First-principles data

Task: estimate the PBEsol+DMFT result for ScMn₂ (Fd3̄m) (on the lattice of ScOs2).
Answer: largest persistent d-electron local moment in the paramagnet 2.080 μB and maximum instantaneous local moment of a d shell 2.857 μB

Task: estimate the SevenNet-0 (machine-learned potential) result for Zr₂BiN (P6₃/mmc) (remark: doubtful: it relaxed to a cell whose proportions differ from the given one's by over 8%).
Answer: compression modulus 128 GPa

Q: What does SOGGA give for InGeS₃ (C2/m) (at 0.5 GPa) (remark: doubtful)?
A: The m_h* (harmonic average over directions) is 0.751 mₑ.

Q: What does HSE06 give for L12 Pd3Sn (Pm-3m) (+3% biaxial strain in the (111) plane)?
A: The calculated band gap E_g is 0.0 eV.

Task: estimate the PBEsol result for UNi₂B₂C (I4/mmm) (+2.25% uniaxial strain along [110]).
Answer: calculated band gap E_g 0.0 eV

Q: What does LDA give for tetragonal SrZrO3 (I4/mcm) (at 3 GPa)?
A: The calculated band gap E_g is 3.7 eV.

Task: estimate the HSE06+D3 result for C₁₄H₈N₂Se₃ (Pca2₁) (at 8 GPa).
Answer: lattice parameter a 13.93 Å, unit cell dimension b 12.08 Å, unit-cell parameter c 6.028 Å, density 2.888 g/cc, average distance from each atom to its closest neighbor 1.237 Å and shortest N–X distance (X in the first shell) 1.319 Å
In experiments on C14H8N2Se3 (Pca21), a = 16.166, b = 12.751, c = 6.638 Å (296 K, diffraction, on the paper's own axes).

Task: estimate the HSE06 result for VPt (P4/nmm) (on the lattice of VNi).
Answer: calculated band gap E_g 0.0 eV